{"formula": "Bi2O2Te", "sg": "I4/mmm", "case": "gap: HSE06, wavelength: 365, period: 100, width: 30, height: 150", "xc": "an index that was given by hand", "remark": "with an index that was given by hand", "wire-grid polarizer extinction ratio at 365 nm [dB]": 63.1, "transmission of the wire grid at 365 nm [%]": 58, "film refractive index at 365 nm": 3.95, "thin-film extinction coefficient (k) at λ = 365 nm": 2.47}
{"formula": "ordered AgIn0.5Al0.5Te2(1 0 1) surface", "sg": "I-4", "xc": "r2SCAN+rVV10", "surface formation energy [J/m²]": 0.41}
{"formula": "MgAl3ON3", "sg": "Pmn2_1", "xc": "r2SCAN meta-GGA", "ΔHf [eV per atom]": -1.85}
{"formula": "LaPtAl3", "sg": "I4mm", "xc": "r2SCAN meta-GGA", "ΔHf [eV per atom]": -0.92}
{"formula": "Mo3P2Te2", "sg": "R3m", "xc": "r2SCAN+D4", "G [GPa]": 46, "Young's modulus (Y) [GPa]": 112}
{"formula": "LiNiAsO4", "sg": "P4_122", "xc": "r2SCAN+U", "mean atomic volume [Å^3/atom]": 9.7}
{"formula": "Ta-Ru-Zn-Sn compound Ta2Ru4ZnSn", "sg": "Fd-3m", "xc": "HSE06 hybrid DFT", "mean atomic volume [Å^3/atom]": 15.1}
{"formula": "galena (PbS)", "sg": "Fm-3m", "xc": "HSEsol", "mean atomic volume [Å^3/atom]": 25.6, "lab value": "volume 25.91 Å³/atom (150 K, diffraction)"}
{"formula": "Ni2PdP (nickel palladium phosphide)", "sg": "Cmcm", "xc": "r2SCAN meta-GGA", "ΔHf [eV per atom]": -0.49}
{"formula": "Cu2MgGeTe4", "sg": "I-42m", "xc": "HSE06 hybrid DFT", "computed lowest direct bandgap [eV]": 0.92}
{"formula": "Ag2PdO3 (silver palladium oxide)", "sg": "R3c", "case": "temperature: 900, bands: hse06, carriers: electrons, doping: 19", "xc": "r2SCAN's bands fitted to HSE06's (with spin-orbit coupling)", "HSE06+SOC band gap of the bands used [eV]": 1.49}
{"formula": "La4Ti2W7O27 (lanthanum titanium tungsten oxide)", "sg": "P321", "case": "wavelength: 633, thickness: 10", "xc": "r2SCAN meta-GGA", "color coordinate b*": 53, "CIELAB chroma": 68, "integrated solar absorptance A_sol of an optically flat surface [%]": 40, "polarization contrast in reflectance at 633 nm [points]": 11, "mean absorption cross section per unit volume of a small sphere in water at wavelengths from 400 to 700 nm [μm² per μm³]": 19.4, "mean absorption cross section per unit volume of a small sphere in water at wavelengths from 700 to 1350 nm [μm² per μm³]": 36.3}